* L12 PdAu3 in Pm-3m: MACE-MPA-0 (a learned potential that was trained on PBE), at its own relaxed structure and not DFT's heat of formation -0.08 eV per atom; vs measured: PdAu3 (alloy, Fm-3m): formation enthalpy = -32 kJ/mol (298 K, direct reaction calorimetry)
* K2NiF4-type distrontium ruthenate: B3LYP volume per atom 14.1 A^3/atom; vs measured: volume = 13.64 Å³/atom (diffraction)
* brannerite-type magnesium metavanadate: revPBE+D3 volume per atom 11.3 A^3/atom; vs measured: volume = 11.28 Å³/atom (diffraction)
* zircon (ZrSiO₄): BEEF-vdW heat of formation -3.13 eV per atom; vs measured: formation enthalpy = -2033.4 kJ/mol (zircon)